DFT results

Calculations on a two-dimensional (2D) nanosheet of 2H-TaS₂ (4 layers) with DFT-LDA yield a work function of 6.21 eV. In the lab, TaS2 (P63/mmc) shows a work function of 5.6 eV.

With PBE+D3(BJ), we obtain for a two-dimensional (2D) nanosheet of WMo₂SnTe₈ (Pm, monoclinic) (1 layer) a density of states within about 0.2 eV of the Fermi level of 0.446 states/eV per atom.

With GGA-PBEsol, we obtain for Sc₂TaNbO₈ (C222, orthorhombic) an energy of formation of -3.22 eV per atom.

Calculations on Be6MnFeCo2Zn6 (I-42m) with vdW-DF-cx (remark: doubtful: it includes the strain energy of another functional's geometry) yield an energy of formation of -0.05 eV per atom.